Calculated properties

When LuAg2GaO4 (space group P-1, #2) (P-1 order) is calculated with PBE, the crystallographic density D_x is 7.732 g cm⁻³, the mean nearest-neighbor separation is 2.076 Å, the lattice constant a is 6.462 Å, the b-axis lattice constant is 6.530 Å and the c is 8.513 Å.
When B1 VC is calculated with MACE-MPA-0 (machine-learned potential), the atomic volume is 9.0 A^3/atom. Experiment gives it a volume of 9.14 Å³/atom (diffraction).
When Tb5Eu3Pt2In2 (space group F-43m, #216) is calculated with PBE+U, the lattice constant a is 14.10 Å.
We ran optB88-vdW on ZrSi3O8 (space group C2) and found that its atomic volume is 15.7 A^3/atom.
When Co2NiRh2CuAl6 (space group Pmm2) is calculated with PBEsol, the calculated VBM–CBM gap is 0.00 eV.
When KYTi2O6 (space group Amm2, #38) is calculated with r2SCAN (remark: doubtful: it includes the strain energy of another functional's geometry), the enthalpy of formation is -3.31 eV atom⁻¹.
We ran SevenNet-l3i5+D3(BJ) (machine-learned potential) on ScAlO3 (space group R32, #155) and found that its G_Hill is 100.0 GPa, its E_Hill is 258.0 GPa, its elastic stiffness c11 is 366.3 GPa, its elastic stiffness c12 is 161.6 GPa, its elastic stiffness c13 is 125.0 GPa and its elastic stiffness c33 is 300.4 GPa. Experiment gives ScAlO3 (perovskite, Pnma) a shear modulus of 140 GPa (isotropic aggregate).
We ran MACE-MPA-0 (machine-learned potential) on Ni2In2SnSb (space group P-4m2, #115) and found that its atomic volume is 20.6 A^3/atom.
We ran PBEsol on Cs2MgS2O6 (space group R-3m, #166) and found that its crystallographic density D_x is 4.095 g cm⁻³, its mean nearest-neighbor separation is 1.874 Å, its lattice constant a is 5.420 Å, its c is 21.52 Å and its ⟨d⟩ from the Mg site to its 6 NNs is 2.152 Å.
When a two-dimensional crystal of AsSbSTe2 (+1.5% biaxial strain in its plane) is calculated with PBEsol (remark: doubtful), the VBM depth below vacuum is 5.86 eV.
We ran PBEsol on Fe6PtNi (space group P4/mmm, #123) (-1.5% biaxial strain in the (110) plane) and found that its DOS within ~0.2 eV of E_F is 1.015 states/eV per atom, its spin polarization ratio near the Fermi energy is -56.21 %, its maximum site-projected spin moment is 2.673 μ_B, its strain energy is 3.809 meV per atom and its average of the two in-plane principal stresses (tension taken as positive) is -3.236 GPa.
We ran vdW-DF2 on PdPt2 (space group Immm) and found that its enthalpy of formation is -0.02 eV atom⁻¹.